Compound	Space group	Theory	Remark	Formation energy [eV per atom]	experiment
Li₂SnBr₄Cl₂	I4/mmm, #139	AM05	-	-1.0	-
hafnium zirconate	P2₁/c, #14	PBE	doubtful: it includes the strain energy of another functional's geometry	-3.5	-
YSi₂TaO₈	I4̄m2, #119	SevenNet-l3i5 (machine-learned potential)	-	-2.9	-
BiVC₂	P3m1, #156	PET-OMat-S (machine-learned potential)	doubtful: it includes the strain energy of another functional's geometry	0.8	-
Y₄PTe₃	Pm3̄m, #221	optB88-vdW	-	-1.4	-
Sc₅AlN₆	P31m, #157	RPBE	doubtful: it includes the strain energy of another functional's geometry	-1.5	-
PbCd₃S₄	R3m, #160	SevenNet-0 (machine-learned potential)	-	-0.6	-
Mg3ZnO4	Cmmm	PW91	doubtful: it includes the strain energy of another functional's geometry	-2.5	-
TaMo₃N₄	C2/m, #12	PBE	doubtful: it includes the strain energy of another functional's geometry	-0.6	-
Sn₄AlInN₂	P6̄m2, #187	PBEsol	-	0.2	-
platinum monosilicide	F4̄3m, #216	r2SCAN	doubtful: it includes the strain energy of another functional's geometry	-0.4	PtSi (Pnma): formation enthalpy = -120 kJ/mol (298.15 K)
Al₂NP	R3m, #160	PBE	-	-0.7	-